Calculated properties

rhombohedral MoS2
functional: optB88-vdW
remark: without LO-TO splitting
top zone-centre optical mode: 447 1/cm
experiment: MoS2 (P63/mmc): highest zone-centre phonon = 470 cm⁻¹ (300 K, infrared reflectivity)

orthorhombic ordered ZrS1.5Te0.5 (Pmn21), -3% (010) biaxial strain, out-of-plane dimension fixed
functional: DFT-PBE
DOS within ~0.4 eV of EF: 0.409 states/eV per atom

tetragonal ZrOTe (I-4m2)
functional: DFT-PBE
remark: doubtful
DOS within ~0.2 eV of EF: 0.169 states/eV per atom

rhombohedral SnCuNi2 (R3m)
functional: DFT-PBE
DOS within ~0.2 eV of EF: 0.494 states/eV per atom

orthorhombic PtIr (Cmmm)
functional: DFT (LDA)
DOS within ~0.2 eV of EF: 1.239 states/eV per atom
mean Fermi velocity ⟨vF⟩: 5.363 10⁵ m/s

cubic ordered In0.75Ga0.25As (P-43m)
functional: revPBE+D3
remark: doubtful
lowest optical-branch frequency at the BZ center (negative for an imaginary mode): 46.02 1/cm

monoclinic HfSn2GeSi2N8 (Pm), +1.6% (001) biaxial strain, out-of-plane dimension fixed
functional: DFT-r2SCAN
calculated lowest direct bandgap: 2.027 eV

tetragonal Sn2HgMg2S5 (I4/mmm)
functional: DFT-PBE
E_f: -0.69 eV/atom